{"formula": "Tl2ReBr6", "sg": "P-1", "xc": "r2SCAN+rVV10", "calculated direct gap Eg^dir [eV]": 1.75, "calculated band gap including spin-orbit coupling [eV]": 1.39}
{"formula": "Sr5Si2P6", "sg": "Pbam", "xc": "r2SCAN+rVV10", "calculated direct gap Eg^dir [eV]": 0.54}
{"formula": "Tl2PtBrCl5", "sg": "I4mm", "xc": "HSE06 hybrid DFT", "calculated direct gap Eg^dir [eV]": 2.43, "calculated band gap including spin-orbit coupling [eV]": 2.30, "calculated lowest direct energy gap with spin–orbit effects [eV]": 2.39}
{"formula": "chromium trioxide", "sg": "Ama2, orthorhombic", "xc": "r2SCAN+rVV10", "calculated direct gap Eg^dir [eV]": 2.31, "lab value": "band gap 2.0 eV"}
{"formula": "Mn5SnO8", "sg": "C2", "xc": "HSE06 hybrid DFT", "calculated direct gap Eg^dir [eV]": 1.37, "calculated band gap including spin-orbit coupling [eV]": 1.24}
{"formula": "BiSbTe3", "sg": "R3m, rhombohedral", "xc": "GW (G₀W₀@r2SCAN)", "calculated direct gap Eg^dir [eV]": 0.66, "quasiparticle weight at the valence band maximum": 0.76, "Z factor at the conduction band edge": 0.77}
{"formula": "silver ferrite", "sg": "C2/c, monoclinic", "xc": "HSE06 hybrid DFT", "calculated direct gap Eg^dir [eV]": 2.34, "lab value": "AgFeO2 (3-layer polytype, R-3m): optical gap 1.82 eV (powder, diffuse reflectance)"}
{"formula": "HgGaAlTe4", "sg": "I-4", "xc": "HSE06 hybrid DFT", "calculated direct gap Eg^dir [eV]": 1.91, "calculated band gap including spin-orbit coupling [eV]": 1.60, "calculated lowest direct energy gap with spin–orbit effects [eV]": 1.60}